## Lu2S3 (space group R-3m), (0001) biaxial strain, ε = +2%
rev-vdW-DF2 results
calculated band gap: 2.04 eV
expt.: unstrained Lu2S3 (corundum, R-3c): band gap = 3.18 eV

## C9H14Cl6N2O4 (space group P21)
SevenNet-0+D3(BJ) (machine-learned potential) results
formation energy per atom: -0.48 eV atom⁻¹

## Fe7Al2 (space group P-3m1)
PBEsol+DMFT results
largest screened d-shell local moment in the paramagnetic phase: 2.225 Bohr magnetons
maximum equal-time d-shell moment: 2.544 Bohr magnetons

## Ba2YZrO6 (space group C2/m), (010) biaxial strain, ε = +2.25%
DFT (PBEsol) results
cell volume per atom: 15.9 Å³/atom

## W2Si (space group P-31m), (0001) biaxial strain, ε = +2%
DFT (r2SCAN) results
reflectance (589 nm): 50.60 %
index of refraction n for 589 nm light: 4.453
index of refraction n for 193 nm light: 1.635
imaginary part of the refractive index at 193 nm: 2.751

## TiNbMo2N4 (space group P-3m1)
DFT (r2SCAN) results
cell volume per atom: 10.1 Å³/atom

## Co5Pd2Ni5 (space group C2/m)
PET-OMat-S (machine-learned potential) results
remark: without LO-TO splitting
highest optical phonon frequency at Γ: 262 cm⁻¹

## VTe2 (space group P63mc)
rev-vdW-DF2 results
net magnetic moment μ: 0.26 μ_B/atom

## LiCo2SbSe4 (space group I-42m), (001) biaxial strain, ε = -1.5%
DFT (r2SCAN) results
D(E) averaged from about 0.2 eV below to about 0.2 eV above E_F: 0.800 states/eV per atom
elastic strain energy: 1.487 meV/atom
mean in-plane normal stress in the tension-positive convention: -0.687 GPa

## Y4Rh3Pt (space group P4/mmm), (110) biaxial strain, ε = +2%
DFT (PBEsol) results
cell volume per atom: 20.0 Å³/atom

## CdSb2S4 (space group R-3m)
r²SCAN+D3(BJ) results
CBM effective mass: 0.25 m_0

## AgNi3Au3In3 (space group P3m1)
DFT (r2SCAN) results
cell volume per atom: 17.6 Å³/atom

## YPdAl5 (space group P4/mmm)
LDA+U results
calculated band gap: 0.00 eV

## C6N6O3 (space group P21), at 2 GPa
r²SCAN+D3(BJ) results
CBM effective mass: 2.24 m_0

## ScPt6Cd (space group P4/mmm)
DFT (r2SCAN) results
D(E) averaged from about 0.2 eV below to about 0.2 eV above E_F: 0.808 states/eV per atom
G_VRH: 79.73 GPa
Hill Young's modulus E_H: 212.7 GPa
elastic constant C11: 294.7 GPa
elastic constant C12: 174.7 GPa
elastic constant C13: 173.2 GPa

## Ag2HgSiS4 (space group Pmn21), (001) biaxial strain, ε = -4.5%
SCAN results
calculated band gap: 0.82 eV

## LiCuGa2Te4 (space group I-42m)
DFT (r2SCAN) results
remark: doubtful
CBM effective mass: 0.18 m_0

## double perovskite NaBa2O6I
DFT (PBEsol) results
remark: without LO-TO splitting
highest optical phonon frequency at Γ: 713 cm⁻¹
expt.: highest zone-centre phonon = 713 cm⁻¹ (powder, Raman)

## gamma-TeO2 (space group P212121), -1% uniaxial strain along [001]
DFT (r2SCAN) results
directional harmonic mean hole mass ⟨1/m_h*⟩⁻¹: 3.272 m_0
median of the energy distribution of optical transitions: 6.859 eV
elastic strain energy: 0.306 meV/atom
σ (uniaxial, tension positive): -0.421 GPa

## NbTe3 (space group Cmcm)
BEEF-vdW results
cell volume per atom: 27.9 Å³/atom

## Ti4Au (space group Fmmm)
DFT (r2SCAN) results
crystal density: 7.499 g cm⁻³
average distance from each atom to its closest neighbor: 2.846 angstrom
a-axis lattice constant: 4.185 angstrom
cell parameter along the b axis: 4.188 angstrom
c-axis lattice parameter: 19.63 angstrom
average Ti-site bond length (14 nearest neighbors): 3.051 angstrom

## CoCuAl2 (space group P4/mmm), on the lattice of RuCuAl2
DFT (r2SCAN) results
D(E) averaged from about 0.2 eV below to about 0.2 eV above E_F: 0.261 states/eV per atom
mean carrier speed at the Fermi energy: 8.038 10⁵ m/s
electron spin polarization in an energy window around E_F: -6.85 %
largest local spin magnetic moment μ_spin: 1.025 Bohr magnetons

## Al2GeSe (space group I-42d), -2.4% (001) biaxial strain, out-of-plane dimension fixed
SevenNet-0 (machine-learned potential) results
elastic strain energy: 10.47 meV/atom
mean in-plane normal stress in the tension-positive convention: -3.112 GPa

## ordered LuW0.5Mo0.5 (space group P4mm)
DFT (PBEsol) results
cell volume per atom: 20.8 Å³/atom

## AgCr4MnSe8 (space group F-43m), -2.4% (001) biaxial strain, out-of-plane dimension fixed
hybrid DFT (HSE06) results
net magnetic moment μ: 1.14 μ_B/atom

## ZrAl3-type Pd3In (space group I4/mmm)
hybrid DFT (HSE06) results
remark: doubtful: the average over energy may be far from the value at the Fermi level itself, and can even change the other way
D(E) averaged from about 0.2 eV below to about 0.2 eV above E_F: 0.137 states/eV per atom

## RuGe (space group C2/m)
DFT (PBEsol) results
cell volume per atom: 15.0 Å³/atom

## NaScPb2O6 (space group R3)
DFT (PBEsol) results
formation energy per atom: -1.72 eV atom⁻¹

## Al6PAs2Sb3 (space group Cm)
DFT (r2SCAN) results
formation energy per atom: -0.42 eV atom⁻¹

## HfO3 (space group Cmcm), -0.5% biaxial strain in the (010) plane
optB88-vdW results
CBM effective mass: 1.00 m_0

## CaPt3CuB (space group P6/mmm), on the lattice of CaNi3CuB
DFT (PBEsol) results
D(E) averaged from about 0.4 eV below to about 0.4 eV above E_F: 0.238 states/eV per atom

## NpCl3 (space group P63/m), [0001] axis strained uniaxially by +1.5%
DFT (PBEsol) results
lowest photon energy hν with α ≥ 10 μm⁻¹: 3.199 eV
reflectance (589 nm): 16.20 %
index of refraction n for 589 nm light: 2.347
imaginary part of the refractive index at 589 nm: 0.016
index of refraction n for 193 nm light: 2.713
imaginary part of the refractive index at 193 nm: 0.704